Relaxed structures from a DFT study of interstitial Mn in Sc2O3 (Ia-3)

They can include metastable forms and reference structures, such as a clean host or a free molecule. Learned potentials proposed many of the starting structures, and made any amorphous part.

A periodic cell (MnO48Sc32, charge +3, atomic moments summing to 1.9 μB), relaxed in r2SCAN:
81
Lattice="0 0 -9.8336 0 9.8336 0 9.8336 0 0" pbc="T T T"
Sc 2.454 2.803 -9.83
Sc 0.04 4.89 -9.831
O 3.516 1.293 -8.902
O 6.284 3.648 -8.927
O 1.417 6.189 -8.874
O 8.272 8.503 -8.725
O 3.917 8.425 -8.563
O 8.873 1.407 -8.549
O 0.937 3.509 -8.528
O 3.629 4.002 -8.452
O 6.01 6.493 -8.494
O 1.268 8.931 -8.465
O 6.176 0.977 -8.436
O 8.516 6.022 -8.235
Sc 4.875 2.465 -7.727
Sc 0.216 7.382 -7.689
Sc 2.791 0.033 -7.39
Sc 7.687 0.17 -7.367
Sc 7.047 4.723 -7.372
Sc 2.11 4.863 -7.35
Mn 7.368 7.363 -7.369
Sc 0.026 2.43 -7.012
Sc 4.684 7.345 -7.05
O 6.218 8.704 -6.502
O 1.272 0.892 -6.288
O 8.557 3.917 -6.304
O 3.633 5.796 -6.274
O 3.962 1.388 -6.211
O 5.861 3.486 -6.19
O 0.983 6.303 -6.176
O 8.725 8.236 -6.243
O 6.463 6.224 -6.013
O 3.484 8.541 -5.866
O 8.452 1.246 -5.813
O 1.385 3.603 -5.838
Sc 4.862 0.007 -4.909
Sc 2.444 2.093 -4.908
Sc 7.382 2.781 -4.88
Sc 0.002 4.892 -4.897
Sc 4.91 4.859 -4.892
Sc 2.461 7.001 -4.862
Sc 0.01 9.825 -4.866
Sc 7.348 7.672 -4.731
O 6.282 1.266 -4.008
O 3.536 3.616 -3.985
O 1.387 8.521 -3.965
O 8.422 6.169 -3.927
O 0.914 1.361 -3.623
O 8.895 3.507 -3.61
O 4.006 6.281 -3.628
O 5.806 8.455 -3.647
O 3.619 0.911 -3.541
O 6.21 3.957 -3.511
O 1.288 5.834 -3.509
O 8.54 8.867 -3.507
Sc 4.908 2.441 -2.809
Sc 0.018 7.349 -2.792
Sc 7.012 0.026 -2.472
Sc 2.806 4.904 -2.456
Sc 7.726 4.87 -2.434
Sc 2.093 9.825 -2.45
Sc 9.828 2.453 -2.098
Sc 4.885 7.379 -2.114
O 8.526 0.939 -1.394
O 1.282 3.984 -1.365
O 6.195 5.861 -1.399
O 3.614 8.894 -1.398
O 5.839 1.387 -1.295
O 3.986 3.534 -1.283
O 8.929 6.276 -1.258
O 0.895 8.448 -1.278
O 6.313 8.56 -0.978
O 1.365 1.278 -0.919
O 8.454 3.628 -0.897
O 3.515 6.207 -0.941
Sc 7.387 7.056 -0.174
Sc 4.898 0.002 -0.008
Sc 9.825 0.035 -0.014
Sc 7.353 2.114 -0.026
Sc 4.892 4.903 -0.04
Sc 2.44 7.728 -0.046

A periodic cell (MnO48Sc32, charge +3, atomic moments summing to 3.8 μB), relaxed in r2SCAN with forces of up to 0.13 eV/Å left:
81
Lattice="0 0 -9.8336 0 9.8336 0 9.8336 0 0" pbc="T T T"
O 6.272 3.613 -8.953
O 3.518 1.294 -8.906
O 1.398 6.21 -8.868
O 8.228 8.504 -8.692
O 5.879 6.357 -8.6
O 3.924 8.437 -8.569
O 8.889 1.416 -8.548
O 0.935 3.528 -8.534
O 3.623 3.997 -8.461
O 1.267 8.944 -8.461
O 6.187 0.976 -8.428
O 8.471 6.035 -8.234
Sc 4.87 2.461 -7.74
Sc 0.21 7.419 -7.661
Sc 2.8 0.036 -7.386
Sc 7.032 4.681 -7.412
Sc 2.114 4.879 -7.363
Mn 7.376 7.374 -7.374
Sc 7.718 0.233 -7.338
Sc 4.705 7.328 -7.088
Sc 0.046 2.454 -7.009
O 6.278 8.712 -6.514
O 1.292 0.917 -6.289
O 8.561 3.938 -6.321
O 3.648 5.803 -6.289
O 3.98 1.387 -6.215
O 5.86 3.498 -6.201
O 0.991 6.311 -6.179
O 6.522 6.244 -6.057
O 8.871 8.392 -6.148
O 3.518 8.538 -5.881
O 8.478 1.301 -5.796
O 1.398 3.62 -5.842
Sc 4.869 0.016 -4.908
Sc 2.456 2.102 -4.912
Sc 7.391 2.804 -4.881
Sc 0.011 4.905 -4.906
Sc 4.91 4.865 -4.896
Sc 2.474 7.018 -4.874
Sc 0.026 9.827 -4.877
Sc 7.415 7.725 -4.708
O 6.298 1.272 -4.017
O 3.55 3.626 -4
O 1.416 8.533 -3.952
O 8.44 6.191 -3.931
O 5.833 8.456 -3.662
O 0.951 1.394 -3.611
O 8.903 3.526 -3.616
O 4.009 6.288 -3.646
O 3.637 0.917 -3.543
O 6.216 3.968 -3.521
O 1.296 5.845 -3.519
O 8.565 8.886 -3.461
Sc 4.918 2.451 -2.811
Sc 0.043 7.36 -2.779
Sc 2.106 0.007 -2.452
Sc 7.017 0.038 -2.468
Sc 2.808 4.907 -2.465
Sc 7.734 4.878 -2.446
Sc -0.001 2.464 -2.105
Sc 4.873 7.388 -2.138
O 6.184 5.863 -1.455
O 8.534 0.948 -1.394
O 1.279 3.998 -1.372
O 3.62 8.904 -1.398
O 5.846 1.388 -1.299
O 3.965 3.521 -1.305
O 8.917 6.293 -1.253
O 0.907 8.459 -1.27
O 3.501 6.214 -0.964
O 6.309 8.557 -0.985
O 1.366 1.288 -0.915
O 8.451 3.641 -0.899
Sc 7.335 7.023 -0.207
Sc 0.006 0.049 -0.02
Sc 4.904 0.009 -0.01
Sc 7.359 2.11 -0.035
Sc 2.459 2.812 -0.003
Sc 0.046 4.899 -0.007
Sc 4.891 4.921 -0.037
Sc 2.442 7.73 -0.043

A periodic cell (MnO48Sc32, charge +1), relaxed in r2SCAN with forces of up to 0.17 eV/Å left:
81
Lattice="0 0 -9.8336 0 9.8336 0 9.8336 0 0" pbc="T T T"
Sc 9.82 0.011 -9.828
Sc 0.012 4.92 -9.82
O 3.518 1.299 -8.902
O 6.29 3.626 -8.922
O 1.419 6.198 -8.886
O 8.381 8.528 -8.8
O 8.888 1.417 -8.551
O 3.953 8.443 -8.563
O 0.941 3.523 -8.535
O 3.632 3.999 -8.45
O 5.949 6.368 -8.528
O 1.288 8.919 -8.458
O 6.186 0.963 -8.444
O 8.529 5.947 -8.378
Sc 4.894 2.467 -7.732
Sc 0.105 7.376 -7.704
Sc 2.799 0.02 -7.387
Sc 7.705 0.104 -7.372
Sc 7.045 4.809 -7.378
Sc 2.115 4.895 -7.362
Mn 7.375 7.375 -7.374
Sc 0.022 2.448 -7.016
Sc 4.811 7.371 -7.045
O 6.22 8.801 -6.37
O 1.282 0.915 -6.3
O 8.563 3.951 -6.305
O 3.627 5.828 -6.292
O 3.974 1.392 -6.213
O 5.861 3.496 -6.197
O 0.963 6.305 -6.185
O 8.802 8.381 -6.22
O 6.369 6.219 -5.947
O 3.497 8.551 -5.864
O 8.459 1.287 -5.827
O 1.399 3.615 -5.847
Sc 2.457 2.097 -4.912
Sc 7.387 2.799 -4.896
Sc 0.007 4.907 -4.907
Sc 4.931 4.905 -4.922
Sc 2.468 7.015 -4.895
Sc 4.903 9.829 -4.929
Sc 9.829 9.817 -4.903
Sc 7.372 7.704 -4.811
O 6.301 1.282 -3.999
O 3.538 3.626 -3.987
O 8.442 6.184 -3.953
O 1.394 8.533 -3.974
O 0.928 1.378 -3.625
O 8.902 3.516 -3.616
O 4.001 6.3 -3.633
O 5.829 8.458 -3.628
O 3.627 0.927 -3.536
O 6.215 3.974 -3.523
O 1.3 5.847 -3.518
O 8.55 8.886 -3.497
Sc 4.916 2.457 -2.818
Sc 0.019 7.361 -2.801
Sc 2.097 0 -2.46
Sc 7.016 0.022 -2.468
Sc 2.818 4.915 -2.458
Sc 7.734 4.894 -2.447
Sc 0.001 2.458 -2.097
Sc 4.897 7.387 -2.116
O 8.535 0.941 -1.393
O 1.29 3.988 -1.378
O 6.199 5.863 -1.418
O 3.616 8.902 -1.399
O 5.848 1.398 -1.298
O 3.988 3.538 -1.29
O 8.922 6.292 -1.287
O 0.915 8.447 -1.283
O 6.307 8.563 -0.963
O 1.378 1.287 -0.928
O 8.448 3.632 -0.916
O 3.524 6.215 -0.942
Sc 7.379 7.043 -0.103
Sc 4.907 0.008 -0.009
Sc 7.363 2.116 -0.019
Sc 2.456 2.816 -0.002
Sc 4.921 4.93 -0.012
Sc 2.449 7.733 -0.022

A periodic cell (MnO48Sc32, charge +1, atomic moments summing to 1.9 μB), relaxed in r2SCAN with forces of up to 0.17 eV/Å left:
81
Lattice="0 0 -9.8336 0 9.8336 0 9.8336 0 0" pbc="T T T"
Sc 0.014 4.92 -9.821
O 3.528 1.282 -8.914
O 6.282 3.588 -8.946
O 1.418 6.2 -8.888
O 8.36 8.523 -8.775
O 8.909 1.416 -8.553
O 5.834 6.268 -8.599
O 3.965 8.434 -8.571
O 0.941 3.53 -8.54
O 3.626 3.971 -8.461
O 1.296 8.918 -8.467
O 6.206 0.942 -8.444
O 8.503 5.947 -8.361
Sc 4.897 2.442 -7.746
Sc 0.119 7.399 -7.692
Sc 2.811 0.008 -7.392
Sc 7.02 4.769 -7.416
Sc 2.123 4.892 -7.373
Mn 7.384 7.368 -7.381
Sc 7.748 0.131 -7.347
Sc 4.816 7.334 -7.071
Sc 0.038 2.458 -7.017
O 6.264 8.788 -6.402
O 1.309 0.928 -6.303
O 8.562 3.957 -6.32
O 3.64 5.814 -6.297
O 3.995 1.37 -6.223
O 5.862 3.481 -6.21
O 0.972 6.3 -6.193
O 8.934 8.466 -6.164
O 6.408 6.211 -5.988
O 1.409 3.618 -5.851
O 3.518 8.535 -5.877
O 8.488 1.31 -5.817
Sc 0.029 0.002 -4.886
Sc 2.479 2.096 -4.921
Sc 7.397 2.804 -4.904
Sc 0.014 4.905 -4.918
Sc 4.942 4.894 -4.928
Sc 2.475 7.013 -4.901
Sc 4.921 9.814 -4.941
Sc 7.415 7.722 -4.824
O 6.321 1.271 -4.011
O 3.561 3.622 -4.011
O 8.453 6.189 -3.964
O 1.423 8.534 -3.958
O 3.651 0.909 -3.552
O 0.973 1.404 -3.612
O 8.913 3.515 -3.622
O 4.008 6.291 -3.648
O 5.853 8.443 -3.647
O 6.226 3.966 -3.534
O 1.304 5.843 -3.527
O 8.57 8.887 -3.482
Sc 4.926 2.44 -2.831
Sc 0.031 7.36 -2.798
Sc 2.117 0.005 -2.455
Sc 7.026 0.01 -2.472
Sc 2.815 4.894 -2.477
Sc 7.745 4.891 -2.459
Sc 0.011 2.459 -2.099
Sc 4.905 7.373 -2.133
O 8.544 0.934 -1.397
O 1.284 3.991 -1.377
O 6.199 5.846 -1.448
O 3.631 8.891 -1.405
O 5.857 1.384 -1.307
O 3.963 3.496 -1.319
O 8.916 6.292 -1.282
O 0.928 8.441 -1.282
O 3.514 6.197 -0.973
O 6.316 8.545 -0.969
O 1.376 1.277 -0.918
O 8.449 3.628 -0.92
Sc 7.354 7.012 -0.107
Sc 9.827 0.004 -0.003
Sc 7.374 2.095 -0.025
Sc 2.455 2.804 -0.009
Sc 4.907 4.898 -0.042
Sc 2.462 7.72 -0.03
Sc 4.922 9.828 -0.014

A periodic cell (MnO48Sc32, charge +1, atomic moments summing to 3.8 μB), relaxed in r2SCAN with forces of up to 0.14 eV/Å left:
81
Lattice="0 0 -9.8336 0 9.8336 0 9.8336 0 0" pbc="T T T"
Sc 4.915 0.001 -9.828
Sc 0.017 4.906 -9.822
O 3.523 1.294 -8.903
O 6.285 3.615 -8.93
O 1.436 6.196 -8.894
O 8.411 8.542 -8.868
O 5.898 6.349 -8.561
O 8.894 1.422 -8.548
O 0.95 3.518 -8.54
O 3.958 8.444 -8.547
O 1.297 8.924 -8.461
O 6.196 0.954 -8.438
O 3.635 3.99 -8.449
O 8.561 5.889 -8.428
Sc 4.896 2.458 -7.731
Sc 0.135 7.381 -7.734
Sc 2.797 0.025 -7.381
Sc 7.72 0.118 -7.351
Sc 7.03 4.796 -7.399
Sc 2.117 4.889 -7.368
Mn 7.376 7.374 -7.374
Sc 0.02 2.457 -7.018
Sc 4.78 7.366 -7.014
O 1.28 0.924 -6.301
O 8.553 3.96 -6.311
O 3.619 5.823 -6.288
O 6.188 8.859 -6.32
O 3.965 1.396 -6.209
O 5.855 3.491 -6.201
O 0.958 6.304 -6.202
O 8.852 8.399 -6.187
O 6.339 6.206 -5.88
O 3.48 8.553 -5.855
O 8.465 1.298 -5.819
O 1.393 3.621 -5.846
Sc 4.898 0.009 -4.927
Sc 2.454 2.104 -4.906
Sc 7.38 2.8 -4.901
Sc 0 4.914 -4.921
Sc 4.931 4.905 -4.916
Sc 2.455 7.015 -4.896
Sc 0.004 9.82 -4.904
Sc 7.348 7.729 -4.747
O 6.303 1.285 -3.986
O 3.53 3.627 -3.982
O 8.438 6.2 -3.959
O 1.395 8.534 -3.967
O 0.931 1.383 -3.624
O 8.903 3.52 -3.627
O 3.989 6.306 -3.632
O 5.821 8.469 -3.607
O 3.623 0.937 -3.524
O 6.213 3.968 -3.522
O 1.293 5.845 -3.527
O 8.543 8.887 -3.483
Sc 4.911 2.458 -2.813
Sc 0.03 7.365 -2.805
Sc 2.101 0.007 -2.455
Sc 2.813 4.908 -2.462
Sc 7.738 4.881 -2.466
Sc 7.013 0.035 -2.449
Sc 0.007 2.457 -2.103
Sc 4.886 7.383 -2.112
O 8.537 0.947 -1.393
O 1.293 3.978 -1.391
O 6.206 5.861 -1.433
O 3.623 8.904 -1.39
O 5.846 1.394 -1.288
O 3.984 3.533 -1.292
O 8.93 6.281 -1.308
O 0.927 8.441 -1.284
O 6.312 8.549 -0.957
O 1.386 1.287 -0.933
O 8.447 3.629 -0.93
O 3.522 6.213 -0.949
Sc 7.402 7.018 -0.168
Sc 9.818 0.01 0
Sc 7.37 2.114 -0.014
Sc 2.461 2.811 -0.009
Sc 4.914 4.928 -0.01
Sc 2.462 7.734 -0.021

A periodic cell (MnO48Sc32, charge -1), relaxed in r2SCAN with forces of up to 0.19 eV/Å left:
81
Lattice="0 0 -9.8336 0 9.8336 0 9.8336 0 0" pbc="T T T"
Sc 9.765 0.018 -9.787
Sc 2.432 7.727 -9.81
O 8.34 8.501 -9.025
O 3.5 1.293 -8.904
O 6.282 3.639 -8.921
O 1.38 6.205 -8.916
O 8.811 1.486 -8.6
O 0.948 3.565 -8.58
O 5.821 6.301 -8.552
O 6.144 0.965 -8.489
O 8.51 5.794 -8.48
O 3.976 8.429 -8.54
O 3.616 3.987 -8.446
O 1.276 8.909 -8.39
Sc 4.898 2.456 -7.737
Sc 9.791 7.373 -7.737
Sc 7.636 9.786 -7.466
Sc 6.999 4.914 -7.389
Sc 2.103 4.952 -7.38
Sc 2.829 9.821 -7.316
Sc 9.826 2.578 -7.081
Sc 4.905 7.375 -7.019
Mn 0.169 9.784 -6.97
O 1.45 1.248 -6.46
O 8.512 4 -6.294
O 3.617 5.866 -6.316
O 6.15 8.887 -6.308
O 4.058 1.395 -6.178
O 5.86 3.512 -6.221
O 0.91 6.313 -6.21
O 8.776 8.402 -6.243
O 8.615 1.206 -5.924
O 6.298 6.196 -5.865
O 1.411 3.727 -5.837
O 3.542 8.541 -5.816
Sc 7.408 2.756 -4.951
Sc 2.49 2.169 -4.937
Sc 4.922 4.921 -4.931
Sc 9.823 4.936 -4.918
Sc 2.414 7.054 -4.938
Sc 7.364 7.721 -4.928
Sc 4.921 9.825 -4.899
Sc 0.043 9.777 -4.715
O 6.362 1.258 -3.992
O 3.548 3.647 -3.981
O 8.426 6.188 -3.977
O 1.453 8.516 -3.83
O 8.893 3.492 -3.653
O 1.015 1.435 -3.62
O 6.227 3.946 -3.569
O 3.961 6.304 -3.645
O 5.836 8.425 -3.622
O 3.649 0.955 -3.504
O 1.275 5.847 -3.521
O 8.52 8.804 -3.456
Sc 4.932 2.452 -2.825
Sc 0.006 7.346 -2.75
Sc 2.8 4.918 -2.475
Sc 7.712 4.901 -2.494
Sc 2.125 0.025 -2.398
Sc 7.01 9.795 -2.44
Sc 9.832 2.454 -2.117
Sc 4.885 7.369 -2.119
O 8.527 0.946 -1.433
O 1.283 3.975 -1.416
O 6.166 5.824 -1.439
O 3.609 8.89 -1.383
O 5.827 1.37 -1.32
O 3.974 3.518 -1.304
O 8.873 6.282 -1.3
O 0.919 8.442 -1.228
O 8.426 3.631 -0.977
O 1.363 1.298 -0.911
O 3.489 6.207 -0.946
O 6.253 8.518 -0.949
Sc 7.338 2.132 -0.037
Sc 2.449 2.808 -0.003
Sc 4.889 4.918 -0.01
Sc 9.82 4.917 -0.024
Sc 7.338 6.978 -0.028
Sc 4.882 9.832 -0.004

A periodic cell (MnO48Sc32, charge +5, atomic moments summing to 2 μB), relaxed in r2SCAN with forces of up to 0.12 eV/Å left:
81
Lattice="0 0 -9.8336 0 9.8336 0 9.8336 0 0" pbc="T T T"
O 6.311 3.623 -8.894
O 1.389 6.202 -8.874
O 8.385 8.473 -8.868
O 3.179 1.283 -8.806
Mn 1.219 1.216 -8.63
O 9.135 1.261 -8.58
O 1.034 3.178 -8.555
O 5.862 6.305 -8.552
O 1.262 9.138 -8.579
O 3.636 3.986 -8.503
O 3.964 8.431 -8.532
O 6.199 0.968 -8.447
O 8.565 5.796 -8.442
Sc 4.901 2.487 -7.692
Sc 9.792 7.308 -7.705
Sc 2.147 4.908 -7.35
Sc 6.999 4.922 -7.377
Sc 7.713 9.8 -7.355
Sc 2.956 9.677 -7.224
Sc 4.949 7.33 -7.022
Sc 9.681 2.608 -6.88
O 1.284 1.027 -6.644
O 3.626 5.824 -6.329
O 6.215 8.886 -6.324
O 3.987 1.337 -6.203
O 5.824 3.509 -6.216
O 8.475 4.059 -6.244
O 0.943 6.307 -6.214
O 8.91 8.449 -6.209
O 8.431 1.308 -5.875
O 1.339 3.634 -5.854
O 6.31 6.201 -5.856
O 3.598 8.474 -5.779
Sc 2.482 2.144 -4.933
Sc 7.334 2.818 -4.886
Sc 4.921 4.921 -4.917
Sc 9.825 4.949 -4.889
Sc 2.461 6.995 -4.918
Sc 7.376 7.71 -4.924
Sc 4.951 9.822 -4.888
Sc 9.786 9.821 -4.899
O 6.306 1.288 -3.976
O 3.51 3.622 -4.019
O 8.423 6.21 -3.963
O 1.4 8.565 -4.039
O 0.967 1.388 -3.633
O 8.888 3.52 -3.623
O 3.983 6.306 -3.64
O 5.878 8.426 -3.632
O 3.625 0.943 -3.528
O 6.199 3.983 -3.534
O 1.286 5.862 -3.534
O 8.557 8.915 -3.522
Sc 0.005 7.345 -2.865
Sc 4.923 2.462 -2.843
Sc 6.978 0.004 -2.497
Sc 7.705 4.915 -2.47
Sc 2.817 4.953 -2.511
Sc 2.131 9.788 -2.53
Sc 9.801 2.483 -2.133
Sc 4.916 7.37 -2.136
O 8.479 0.969 -1.455
O 4.059 3.6 -1.368
O 1.309 3.964 -1.408
O 6.209 5.875 -1.415
O 0.968 8.385 -1.362
O 3.632 8.91 -1.394
O 5.802 1.399 -1.273
O 8.916 6.319 -1.285
O 3.519 6.218 -0.954
O 8.444 3.631 -0.931
O 6.319 8.555 -0.926
O 1.262 1.26 -0.698
Sc 9.536 9.535 -0.299
Sc 2.614 2.962 -0.161
Sc 9.821 4.944 -0.059
Sc 7.317 2.13 -0.048
Sc 4.948 4.952 -0.019
Sc 7.342 6.975 -0.003
Sc 2.481 7.707 -0.038
Sc 4.945 9.78 -0.022

A periodic cell (MnO48Sc32, atomic moments summing to 1 μB), relaxed in r2SCAN with forces of up to 0.18 eV/Å left:
81
Lattice="0 0 -9.8336 0 9.8336 0 9.8336 0 0" pbc="T T T"
Sc 2.437 2.81 -9.832
Sc 9.819 4.94 -9.812
Sc 9.814 9.824 -9.818
O 3.518 1.29 -8.904
O 6.282 3.589 -8.933
O 1.406 6.202 -8.881
O 8.405 8.525 -8.796
O 5.798 6.231 -8.582
O 3.949 8.447 -8.568
O 8.899 1.419 -8.549
O 0.925 3.535 -8.535
O 3.615 3.968 -8.451
O 1.293 8.919 -8.451
O 6.195 0.949 -8.442
O 8.493 5.93 -8.407
Sc 4.898 2.451 -7.737
Sc 0.068 7.383 -7.674
Sc 2.799 0.013 -7.383
Sc 7.734 0.095 -7.358
Sc 7.016 4.819 -7.391
Sc 2.116 4.902 -7.366
Mn 7.375 7.374 -7.374
Sc 4.848 7.364 -7.074
Sc 0.018 2.464 -7.012
O 1.3 0.946 -6.298
O 8.554 3.966 -6.306
O 3.623 5.828 -6.299
O 6.256 8.818 -6.341
O 3.99 1.38 -6.214
O 5.851 3.495 -6.2
O 0.967 6.301 -6.181
O 8.951 8.518 -6.167
O 6.345 6.223 -5.953
O 3.511 8.547 -5.868
O 8.468 1.324 -5.816
O 1.398 3.624 -5.845
Sc 0.014 0.02 -4.885
Sc 2.477 2.105 -4.916
Sc 7.384 2.812 -4.9
Sc 4.936 4.924 -4.932
Sc 9.832 4.919 -4.915
Sc 2.467 7.024 -4.903
Sc 7.428 7.718 -4.861
Sc 4.93 9.809 -4.937
O 6.315 1.279 -3.997
O 3.547 3.631 -4.002
O 8.45 6.192 -3.951
O 1.416 8.548 -3.952
O 0.97 1.422 -3.603
O 8.901 3.522 -3.614
O 3.99 6.303 -3.64
O 5.849 8.44 -3.631
O 3.643 0.919 -3.54
O 6.213 3.977 -3.524
O 1.296 5.853 -3.518
O 8.566 8.897 -3.482
Sc 4.918 2.45 -2.827
Sc 0.018 7.37 -2.791
Sc 7.018 0.006 -2.467
Sc 2.804 4.902 -2.468
Sc 2.109 0.013 -2.448
Sc 7.733 4.909 -2.448
Sc -0.001 2.465 -2.088
Sc 4.898 7.378 -2.126
O 8.537 0.938 -1.392
O 1.273 3.996 -1.375
O 6.183 5.851 -1.433
O 3.62 8.896 -1.398
O 5.848 1.392 -1.301
O 3.946 3.493 -1.312
O 8.901 6.309 -1.284
O 0.926 8.445 -1.276
O 3.5 6.199 -0.964
O 6.299 8.556 -0.965
O 1.37 1.284 -0.913
O 8.435 3.635 -0.919
Sc 7.322 7.029 -0.054
Sc 7.366 2.102 -0.015
Sc 4.903 4.894 -0.029
Sc 2.449 7.724 -0.013
Sc 4.917 9.829 -0.001

A periodic cell (MnO48Sc32, atomic moments summing to 2.9 μB), relaxed in r2SCAN:
81
Lattice="0 0 -9.8336 0 9.8336 0 9.8336 0 0" pbc="T T T"
Sc 9.82 0.008 -9.829
Sc 0.008 4.92 -9.82
O 3.521 1.294 -8.903
O 6.284 3.608 -8.93
O 1.435 6.198 -8.896
O 8.437 8.557 -8.88
O 8.899 1.435 -8.552
O 5.871 6.312 -8.556
O 3.965 8.446 -8.552
O 0.948 3.52 -8.539
O 1.306 8.928 -8.464
O 6.196 0.951 -8.448
O 3.63 3.982 -8.445
O 8.556 5.868 -8.436
Sc 4.899 2.454 -7.734
Sc 0.102 7.389 -7.727
Sc 2.803 0.018 -7.379
Sc 7.727 0.102 -7.359
Sc 7.022 4.812 -7.39
Sc 2.112 4.897 -7.37
Mn 7.375 7.374 -7.374
Sc 0.017 2.461 -7.014
Sc 4.814 7.358 -7.021
O 1.286 0.932 -6.305
O 8.552 3.963 -6.301
O 3.609 5.819 -6.286
O 6.193 8.88 -6.312
O 3.967 1.395 -6.21
O 5.851 3.479 -6.196
O 0.951 6.302 -6.196
O 8.88 8.437 -6.193
O 6.313 6.191 -5.869
O 3.481 8.551 -5.853
O 8.465 1.305 -5.82
O 1.395 3.621 -5.846
Sc 2.456 2.102 -4.906
Sc 7.38 2.801 -4.898
Sc 0 4.914 -4.915
Sc 4.929 4.907 -4.921
Sc 2.454 7.013 -4.899
Sc 4.907 9.829 -4.929
Sc 9.829 9.819 -4.906
Sc 7.359 7.726 -4.815
O 6.306 1.284 -3.983
O 3.525 3.624 -3.979
O 8.447 6.196 -3.965
O 1.397 8.536 -3.967
O 0.937 1.39 -3.622
O 8.902 3.519 -3.622
O 3.984 6.304 -3.63
O 5.82 8.464 -3.61
O 3.624 0.937 -3.523
O 6.212 3.967 -3.519
O 1.294 5.847 -3.521
O 8.552 8.896 -3.481
Sc 4.91 2.454 -2.815
Sc 0.017 7.369 -2.803
Sc 2.101 0.008 -2.457
Sc 7.015 0.016 -2.454
Sc 2.812 4.907 -2.46
Sc 7.737 4.899 -2.46
Sc 0.007 2.46 -2.102
Sc 4.899 7.38 -2.113
O 8.538 0.948 -1.396
O 1.292 3.978 -1.391
O 6.198 5.852 -1.435
O 3.622 8.902 -1.395
O 5.846 1.395 -1.293
O 3.979 3.525 -1.294
O 8.93 6.285 -1.305
O 0.932 8.443 -1.285
O 6.303 8.552 -0.951
O 1.391 1.291 -0.936
O 8.444 3.63 -0.933
O 3.52 6.211 -0.949
Sc 7.392 7.022 -0.101
Sc 4.915 0 -0.001
Sc 7.37 2.112 -0.017
Sc 2.459 2.813 -0.009
Sc 4.921 4.929 -0.008
Sc 2.462 7.735 -0.018

A periodic cell (MnO48Sc32, charge +2, atomic moments summing to 1 μB), relaxed in r2SCAN with forces of up to 0.13 eV/Å left:
81
Lattice="0 0 -9.8336 0 9.8336 0 9.8336 0 0" pbc="T T T"
Sc 2.451 2.806 -9.831
Sc 0.022 4.898 -9.82
O 3.512 1.289 -8.899
O 6.277 3.625 -8.926
O 1.411 6.191 -8.879
O 8.316 8.513 -8.761
O 3.939 8.426 -8.556
O 8.879 1.407 -8.544
O 0.936 3.512 -8.529
O 5.975 6.415 -8.518
O 1.273 8.918 -8.459
O 6.18 0.96 -8.433
O 3.626 3.994 -8.448
O 8.515 5.971 -8.316
Sc 4.88 2.457 -7.728
Sc 0.138 7.379 -7.699
Sc 2.792 0.015 -7.383
Sc 7.697 0.137 -7.354
Sc 7.037 4.757 -7.385
Sc 2.108 4.88 -7.357
Mn 7.366 7.364 -7.37
Sc 0.021 2.438 -7.011
Sc 4.762 7.348 -7.04
O 6.218 8.757 -6.423
O 1.275 0.9 -6.29
O 8.553 3.934 -6.306
O 3.628 5.808 -6.28
O 3.963 1.384 -6.21
O 5.856 3.486 -6.194
O 0.961 6.302 -6.182
O 8.759 8.314 -6.222
O 6.418 6.215 -5.979
O 3.49 8.539 -5.861
O 8.458 1.268 -5.813
O 1.39 3.606 -5.839
Sc 2.448 2.09 -4.907
Sc 7.38 2.789 -4.887
Sc 0.001 4.896 -4.901
Sc 4.917 4.877 -4.904
Sc 2.459 7.005 -4.883
Sc 0.001 9.814 -4.88
Sc 4.88 9.831 -4.919
Sc 7.352 7.693 -4.766
O 6.289 1.271 -4
O 3.536 3.618 -3.987
O 1.388 8.522 -3.966
O 8.429 6.177 -3.941
O 0.915 1.362 -3.622
O 8.896 3.507 -3.612
O 3.998 6.287 -3.629
O 5.812 8.455 -3.633
O 3.621 0.912 -3.537
O 6.209 3.961 -3.516
O 1.291 5.835 -3.514
O 8.541 8.873 -3.494
Sc 4.908 2.444 -2.812
Sc 0.016 7.351 -2.795
Sc 7.01 0.019 -2.463
Sc 2.808 4.903 -2.455
Sc 2.091 9.825 -2.451
Sc 7.728 4.878 -2.443
Sc 9.828 2.45 -2.094
Sc 4.887 7.377 -2.111
O 8.527 0.934 -1.389
O 1.28 3.982 -1.368
O 6.193 5.854 -1.412
O 3.611 8.894 -1.393
O 5.838 1.387 -1.293
O 3.985 3.532 -1.283
O 8.923 6.276 -1.272
O 0.903 8.442 -1.277
O 6.306 8.552 -0.965
O 1.366 1.276 -0.917
O 8.446 3.624 -0.906
O 3.515 6.206 -0.941
Sc 7.383 7.035 -0.14
Sc 9.818 0.018 -0.002
Sc 7.355 2.106 -0.018
Sc 4.901 4.913 -0.024
Sc 2.443 7.724 -0.025
Sc 4.9 9.832 -0.004
